Calculated properties

wurtzite boron phosphide; r²SCAN; slope of E_g(T) at room temperature -0.09 meV/K; zero-point motion correction to the bandgap -68 meV; vibrational correction to the energy gap at room temperature including zero-point motion -79 meV; temperature-induced bandgap shift from 0 K to 300 K -11 meV; average electronic contribution to the dielectric constant 8.70; vs expt.: BP (zinc-blende, F-43m): electronic permittivity = 8.2
Ag2ZnSiSe4 (space group I-4); r²SCAN; slope of E_g(T) at room temperature -0.24 meV/K; zero-point motion correction to the bandgap -75 meV; vibrational correction to the energy gap at room temperature including zero-point motion -110 meV; temperature-induced bandgap shift from 0 K to 300 K -35 meV; average electronic contribution to the dielectric constant 7.00
InGa3O6 (space group Cm, No. 8); r²SCAN; phonon-induced slope of E_g(T) at room temperature without thermal expansion -0.74 meV/K; constant-volume zero-point band-gap renormalisation -425 meV; electron-phonon renormalization of the band gap at room temperature (fixed lattice) -560 meV
Ga3AlN4 (space group Cm, No. 8); r²SCAN; phonon-induced slope of E_g(T) at room temperature without thermal expansion -0.33 meV/K; constant-volume zero-point band-gap renormalisation -232 meV; electron-phonon renormalization of the band gap at room temperature (fixed lattice) -287 meV
zinc orthostannate (Zn2SnO4) (space group P4_122, No. 91); r²SCAN; thermal expansion contribution to the band gap temperature coefficient at room temperature -0.13 meV/K; thermal-expansion term of the zero-point band-gap renormalisation -38 meV; ΔE_g(300 K) from thermal expansion (incl. zero-point) -60 meV
Ba2ZnWO6 (space group Fm-3m); r²SCAN; phonon-induced slope of E_g(T) at room temperature without thermal expansion -0.57 meV/K; constant-volume zero-point band-gap renormalisation -479 meV; electron-phonon renormalization of the band gap at room temperature (fixed lattice) -564 meV
YAP (yttrium orthoaluminate); r²SCAN; slope of E_g(T) at room temperature -0.76 meV/K; zero-point motion correction to the bandgap -620 meV; vibrational correction to the energy gap at room temperature including zero-point motion -733 meV; temperature-induced bandgap shift from 0 K to 300 K -113 meV; average electronic contribution to the dielectric constant 3.80; vs expt.: electronic permittivity = 3.7 (orthorhombic distorted perovskite (Pbnm), single crystal, along c, 300 K, spectroscopic ellipsometry)
MgCdTeSe (space group R3m, No. 160); r²SCAN; thermal expansion contribution to the band gap temperature coefficient at room temperature -0.03 meV/K; thermal-expansion term of the zero-point band-gap renormalisation -9 meV; ΔE_g(300 K) from thermal expansion (incl. zero-point) -12 meV
half-Heusler titanium cobalt antimonide; r²SCAN; thermal expansion contribution to the band gap temperature coefficient at room temperature -0.04 meV/K; thermal-expansion term of the zero-point band-gap renormalisation -6 meV; ΔE_g(300 K) from thermal expansion (incl. zero-point) -14 meV
ZnSnSbP (space group Cc, No. 9); r²SCAN; slope of E_g(T) at room temperature -0.29 meV/K; zero-point motion correction to the bandgap -48 meV; vibrational correction to the energy gap at room temperature including zero-point motion -106 meV; temperature-induced bandgap shift from 0 K to 300 K -58 meV; average electronic contribution to the dielectric constant 14.00
Li7NbO6 (space group R3); r²SCAN; thermal expansion contribution to the band gap temperature coefficient at room temperature -0.07 meV/K; thermal-expansion term of the zero-point band-gap renormalisation -27 meV; ΔE_g(300 K) from thermal expansion (incl. zero-point) -38 meV
copper selenophosphate (Cu3PSe4) (space group Pmn2_1, No. 31); r²SCAN; phonon-induced slope of E_g(T) at room temperature without thermal expansion -0.07 meV/K; constant-volume zero-point band-gap renormalisation -26 meV; electron-phonon renormalization of the band gap at room temperature (fixed lattice) -33 meV
stannite copper cadmium germanium sulfide; r²SCAN; thermal expansion contribution to the band gap temperature coefficient at room temperature -0.09 meV/K; thermal-expansion term of the zero-point band-gap renormalisation -27 meV; ΔE_g(300 K) from thermal expansion (incl. zero-point) -40 meV
zinc orthovanadate (Zn3V2O8) (space group C2/c, No. 15); r²SCAN; phonon-induced slope of E_g(T) at room temperature without thermal expansion -0.78 meV/K; constant-volume zero-point band-gap renormalisation -513 meV; electron-phonon renormalization of the band gap at room temperature (fixed lattice) -651 meV
CuInGa4Se8 (space group P-42m, No. 111); r²SCAN; slope of E_g(T) at room temperature -0.54 meV/K; zero-point motion correction to the bandgap -80 meV; vibrational correction to the energy gap at room temperature including zero-point motion -201 meV; temperature-induced bandgap shift from 0 K to 300 K -121 meV; average electronic contribution to the dielectric constant 7.90
MgAl2O4 spinel (space group Fd-3m); r²SCAN; slope of E_g(T) at room temperature -0.71 meV/K; zero-point motion correction to the bandgap -801 meV; vibrational correction to the energy gap at room temperature including zero-point motion -893 meV; temperature-induced bandgap shift from 0 K to 300 K -92 meV; average electronic contribution to the dielectric constant 2.90; vs expt.: electronic permittivity = 2.77 (300 K, infrared reflectance)
c-boron nitride; r²SCAN; thermal expansion contribution to the band gap temperature coefficient at room temperature -0.01 meV/K; thermal-expansion term of the zero-point band-gap renormalisation -16 meV; ΔE_g(300 K) from thermal expansion (incl. zero-point) -16 meV